DFT results

Task: estimate the GGA-PBEsol result for PtLi2Sb (F-43m, #216).
Answer: density ρ 8.886 g/cm³, average nearest-neighbor distance ⟨dNN⟩ 2.718 Å, lattice parameter a 6.276 Å and mean Sb-site bond distance (CN = 8) 2.718 Å

Task: estimate the GGA-PBEsol result for AlGaSb2 (I-42d, #122).
Answer: density ρ 4.875 g/cm³, average nearest-neighbor distance ⟨dNN⟩ 2.655 Å, lattice parameter a 6.143 Å, lattice parameter c 12.28 Å and mean Sb-site bond distance (CN = 4) 2.660 Å

Q: What does GGA-PBEsol give for cubic cadmium difluoride (+2.25% biaxial strain in the (001) plane)?
A: The density ρ is 6.252 g/cm³, the average nearest-neighbor distance ⟨dNN⟩ is 2.351 Å, the shortest bond length from Cd to its first coordination sphere is 2.351 Å, the longest Cd–X distance (X = first-shell neighbor) is 2.351 Å and the strain perpendicular to the (001) plane is -1.655 %.
Experimentally, unstrained CdF2 (Fm-3m) has a density of 6.33 g/cm³ (298 K).

Task: estimate the GGA-PBEsol result for rocksalt calcium monoselenide.
Answer: density ρ 3.914 g/cm³, average nearest-neighbor distance ⟨dNN⟩ 2.934 Å, lattice parameter a 5.868 Å and mean Se-site bond distance (CN = 6) 2.934 Å
As measured, it has a density of 3.82 g/cm³ and a = 5.91 Å (rocksalt).

Q: What does GGA-PBEsol give for Mo6SiGe (Pm-3, #200)?
A: The density ρ is 9.612 g/cm³, the average nearest-neighbor distance ⟨dNN⟩ is 2.503 Å, the lattice parameter a is 4.889 Å, the mean interatomic distance between silicon and its 12 nearest neighbouring atoms is 2.729 Å and the mean interatomic distance between germanium and its 12 nearest neighbouring atoms is 2.737 Å.

Task: estimate the GGA-PBEsol result for cubic BAs (F-43m) (-0.75% uniaxial strain along [110]).
Answer: density ρ 5.250 g/cm³, average nearest-neighbor distance ⟨dNN⟩ 2.062 Å, shortest bond length from B to its first coordination sphere 2.062 Å, longest B–X distance (X = first-shell neighbor) 2.068 Å and mean lateral strain ε_lat 0.105 %
In the lab, unstrained BAs (F-43m) shows a density of 5.22 g/cm³.

Task: estimate the GGA-PBEsol result for Rh2CaGe2 (I4/mmm, #139).
Answer: density ρ 7.398 g/cm³, average nearest-neighbor distance ⟨dNN⟩ 2.581 Å, lattice parameter a 4.119 Å, lattice parameter c 10.35 Å and mean Ge-site bond distance (CN = 5) 2.463 Å

Q: What does GGA-PBEsol give for AgRh3 (Pm-3m)?
A: The density ρ is 12.11 g/cm³, the average nearest-neighbor distance ⟨dNN⟩ is 2.723 Å, the lattice parameter a is 3.852 Å, the mean interatomic distance between rhodium and its 12 nearest neighbouring atoms is 2.723 Å and the mean interatomic distance between silver and its 12 nearest neighbouring atoms is 2.723 Å.

Q: What does GGA-PBEsol give for GaF3 (gallium(III) fluoride) (R-3c, #167)?
A: The density ρ is 4.490 g/cm³, the average nearest-neighbor distance ⟨dNN⟩ is 1.901 Å, the lattice parameter a is 4.970 Å, the lattice parameter c is 13.15 Å and the mean interatomic distance between gallium and its 6 nearest neighbouring atoms is 1.901 Å.
As measured, it has a density of 4.47 g/cm³ (298 K) and a = 5.012, c = 12.99 Å (293 K, diffraction).

Task: estimate the GGA-PBEsol result for Cs2RbCl3 (P-3m1).
Answer: density ρ 3.904 g/cm³, average nearest-neighbor distance ⟨dNN⟩ 3.446 Å, lattice parameter a 5.676 Å, lattice parameter c 6.976 Å, mean interatomic distance between cesium and its 8 nearest neighbouring atoms 3.487 Å and mean interatomic distance between rubidium and its 8 nearest neighbouring atoms 3.467 Å

Q: What does GGA-PBEsol give for Ag (Im-3m)?
A: The density ρ is 10.69 g/cm³, the average nearest-neighbor distance ⟨dNN⟩ is 2.792 Å, the lattice parameter a is 3.224 Å and the shortest interatomic distance involving Ag is 2.792 Å.
Experimentally, Ag (Fm-3m) has a density of 10.5 g/cm³ (pure).

Task: estimate the GGA-PBEsol result for rock-salt BaSe (Fm-3m) (+0.5% biaxial strain in the (001) plane).
Answer: density ρ 5.051 g/cm³, average nearest-neighbor distance ⟨dNN⟩ 3.274 Å, shortest bond length from Se to its first coordination sphere 3.274 Å, longest Se–X distance (X = first-shell neighbor) 3.295 Å and strain perpendicular to the (001) plane -0.146 %
As measured, unstrained BaSe (B1, Fm-3m) has a density of 5.02 g/cm³.

Task: estimate the GGA-PBEsol result for NiAs-type NiTe (P63/mmc).
Answer: density ρ 8.743 g/cm³, average nearest-neighbor distance ⟨dNN⟩ 2.611 Å, lattice parameter a 3.973 Å, lattice parameter c 5.177 Å and mean Te-site bond distance (CN = 6) 2.634 Å
In the lab, it shows a density of 8.47 g/cm³ (imgreite, calculated from X-ray cell) and a = 3.957, c = 5.354 Å (NiAs type).

Task: estimate the GGA-PBEsol result for AgAl3 (I4/mmm).
Answer: density ρ 4.768 g/cm³, average nearest-neighbor distance ⟨dNN⟩ 2.853 Å, lattice parameter a 4.038 Å, lattice parameter c 8.066 Å and mean Ag-site bond distance (CN = 12) 2.854 Å

Task: estimate the GGA-PBEsol result for LiNaN2O6 (R-3, #148).
Answer: density ρ 2.367 g/cm³, average nearest-neighbor distance ⟨dNN⟩ 1.461 Å, lattice parameter a 4.878 Å, lattice parameter c 15.73 Å, mean interatomic distance between sodium and its 6 nearest neighbouring atoms 2.398 Å and mean interatomic distance between lithium and its 6 nearest neighbouring atoms 2.124 Å

Q: What does GGA-PBEsol give for Cu3Ni (Pm-3m, #221)?
A: The density ρ is 9.414 g/cm³, the average nearest-neighbor distance ⟨dNN⟩ is 2.496 Å, the lattice parameter a is 3.530 Å and the mean Ni-site bond distance (CN = 12) is 2.496 Å.